{"formula": "In3GaBi4 (001)", "sg": "I-42m", "case": "slab thickness = 14.7 Å", "xc": "GGA-PBEsol", "mean nearest-neighbour distance [angstrom]": 2.982, "film thickness measured between the outermost atomic centers [angstrom]": 13.33, "shortest interatomic contact [angstrom]": 2.892}
{"formula": "gray As", "sg": "R-3m", "experimental value": "volume 21.53 Å³/atom (diffraction)", "xc": "GGA-PBE", "volume [Å³ per atom]": 22.6}
{"formula": "TaWSi4 (010)", "sg": "Cmmm", "case": "slab thickness = 4.0 Å", "xc": "GGA-PBEsol", "mean nearest-neighbour distance [angstrom]": 2.512, "film thickness measured between the outermost atomic centers [angstrom]": 2.470, "shortest interatomic contact [angstrom]": 2.470}
{"formula": "zinc blende SiGe", "sg": "F-43m", "xc": "PET-OMat-S (machine-learned potential)", "arithmetic mean of the Voigt and Reuss shear moduli [GPa]": 53.19, "Hill Young's modulus E_H [GPa]": 128.2, "elastic stiffness constant C11 [GPa]": 125.0, "elastic stiffness constant C12 [GPa]": 46.10, "elastic stiffness constant C44 [GPa]": 64.97, "ν_H": 0.205}
{"formula": "TaNbO5", "sg": "Pmm2", "case": "neutral O interstitial, 28-atom cell", "xc": "GGA-PBEsol", "net μ_spin per cell [Bohr magnetons]": 2, "highest spin magnetic moment among all atomic sites [Bohr magnetons]": 1.367}
{"formula": "Ba3ZnP2S (110)", "sg": "P4/mmm", "case": "slab thickness = 13.2 Å", "xc": "HSE06@PBE", "electron affinity (EA) [eV]": 2.71}
{"formula": "Zr2InC MAX phase", "sg": "P63/mmc", "case": "(11-20) surface, 5.0 Å film", "xc": "SevenNet-l3i5 (machine-learned potential)", "specific surface energy [J/m2]": 1.57}
{"formula": "HgZnTe2 (11-20)", "sg": "R3m", "case": "slab thickness = 9.1 Å", "xc": "GGA-PBE", "electron affinity (EA) [eV]": 4.12}
{"formula": "W3Mo2Ru", "sg": "Amm2", "xc": "GGA-PBEsol", "volume [Å³ per atom]": 15.3}
{"formula": "O3-type NaFeO2", "experimental value": "NaFeO2 (Pna21): volume 13.60 Å³/atom (diffraction)", "xc": "GGA-PBE", "remark": "not the ground state", "volume [Å³ per atom]": 11.0}
{"formula": "CdZn2O3", "sg": "P3m1", "case": "neutral Cd-on-Zn antisite defect (site 1 of 4), 36-atom supercell", "xc": "GGA-PBEsol", "mean radial displacement of the defect's first coordination shell (positive outward) [angstrom]": 0.186, "maximum host-atom displacement Δr_max [angstrom]": 0.196}
{"formula": "ZrTiN2", "sg": "R-3m", "xc": "GGA-PBE", "DOS near E_F (about ±0.2 eV) [states/eV per atom]": 0.384}